First-principles data

YGG (Ia-3d), on the r2SCAN structure; HISS; computed min. direct gap: 6.36 eV [experimental value: band gap 6.6 eV (garnet, 298 K)]
CuCdSe2O6 (P21/c); revPBE (remark: it relaxed far from the starting structure); computed min. direct gap: 1.04 eV
ferruccite (sodium fluoborate); rVV10; computed min. direct gap: 8.00 eV
NbInCa2O6 (P21/c); HSE06; computed min. direct gap: 5.37 eV
ScSI (Pmmn), on the r2SCAN+rVV10 structure; DD-r2SCANH with spin-orbit coupling; computed min. direct gap: 3.04 eV
calcite-type cadmium(II) carbonate; r2SCANh; computed min. direct gap: 5.38 eV
sulvanite VCu3S4, on the r2SCAN structure; PBE0; computed min. direct gap: 3.10 eV
ferroelectric LiTaO3 (R3c); HSEsol; computed min. direct gap: 5.44 eV [experimental value: smallest direct gap 4.9 eV (298 K)]
Pb2RbCl5 (P21/c), on the r2SCAN+rVV10 structure; G₀W₀@PBE; computed min. direct gap: 5.48 eV [experimental value: band gap 4.83 eV (monoclinic)]
Cu2BaGeS4 (P3121), on the r2SCAN structure; LAK; computed min. direct gap: 1.72 eV [experimental value: band gap 2.47 eV (powder)]
Na2Ti3O7 (P21/m), on the r2SCAN structure; HSE06 with spin-orbit coupling; computed min. direct gap: 4.85 eV [experimental value: optical gap 3.7 eV (pristine, undoped, UV-vis diffuse reflectance)]
In2Zn3S6 (P3m1), on the r2SCAN+rVV10 structure; CAM-B3LYP; computed min. direct gap: 3.06 eV [experimental value: band gap 2.8 eV (optical absorption)]
rhombohedral bismuth iodide, on the r2SCAN+rVV10 structure; HSE06; computed min. direct gap: 3.09 eV [experimental value: smallest direct gap 1.96 eV (single crystal, spectroscopic ellipsometry)]
tetragonal CsPb2Br5 (I4/mcm); HSE06+D3; computed min. direct gap: 4.10 eV
hauerite (MnS2) (Pa-3); PBE0; computed min. direct gap: 3.24 eV
lithium iodate (P63); revPBE+D3; computed min. direct gap: 3.61 eV
NaYbP2S6 (P-1); PBE0; computed min. direct gap: 2.41 eV
tarapacaite (potassium chromate(VI)); PBE0; computed min. direct gap: 5.45 eV
defect chalcopyrite In2HgTe4, on the r2SCAN+rVV10 structure; G₀W₀@r2SCAN; computed min. direct gap: 1.45 eV [experimental value: band gap 0.86 eV]
Sr-åkermanite (Sr2MgSi2O7) (P-421m); HSE06; computed min. direct gap: 6.61 eV
skutterudite iridium triantimonide, on the r2SCAN structure; CAM-B3LYP; computed min. direct gap: 2.75 eV
RbAuI3 (C2/m); HSE06; computed min. direct gap: 1.76 eV
ferroelectric LN (R3c); r2SCAN0; computed min. direct gap: 6.31 eV [experimental value: smallest direct gap 3.8 eV (single crystal, optical absorption)]
Mg48Si34O85(OH)62 (Pm); HSE06+D3; computed min. direct gap: 6.39 eV
triclinic copper(II) tungstate, on the r2SCAN structure; r2SCAN0; computed min. direct gap: 4.96 eV
Mn3Ta2O8 (I41/a); HSEsol; computed min. direct gap: 3.73 eV
CdBi2S4 (C2/m); r2SCAN0; computed min. direct gap: 3.21 eV
CsTa3O12Se2 (P-3m1); HSE06, corrected for spin-orbit coupling; computed min. direct gap: 4.13 eV
Mg3SrSiN4 (I41/a); PBE0; computed min. direct gap: 4.86 eV
AgBiP2Se6 (R-3), on the r2SCAN+rVV10 structure; PBE0; computed min. direct gap: 2.68 eV [experimental value: smallest direct gap 1.67 eV (20 K, micro-thermoreflectance)]
hafnium nickel stannide half-Heusler; r2SCAN0; computed min. direct gap: 2.35 eV
LaSbS2Br2 (P21/c); PBE+D3; computed min. direct gap: 2.11 eV